PBE0@PBE run on MoO₆W [P2₁, monoclinic], +1.6% biaxial strain in the (001) plane finished: computed energy band gap = 3.6 eV
PBE+D3(BJ) run on AgCl₄In [C2/m, monoclinic], +0.75% biaxial strain in the (100) plane finished: computed energy band gap = 1.8 eV
DFT (PBEsol) run on Cd4ZnSeS4 [Cm], +1.2% uniaxial strain along [010] finished: computed energy band gap = 1.0 eV
revTPSS run on Cl₃In [R-3c, rhombohedral] finished: computed energy band gap = 2.4 eV
DFT (PBE) run on Hf₂N₃Nb [I4/mmm, tetragonal] finished: computed energy band gap = 0.0 eV
DFT (PBEsol) run on stishovite (O₂Si) [P4₂/mnm, tetragonal] finished: computed energy band gap = 5.4 eV [measured: optical gap = 8.75 eV (single crystal, 290 K, optical absorption threshold)]
HSEsol run on PtS₈Sn₂Zr [C2/m, monoclinic] finished: computed energy band gap = 1.5 eV
DFT (PBEsol) run on O₂Ti [P6₂22, hexagonal] finished: computed energy band gap = 3.4 eV [measured: O2Ti (phase not stated): band gap = 3.1 eV (approximate)]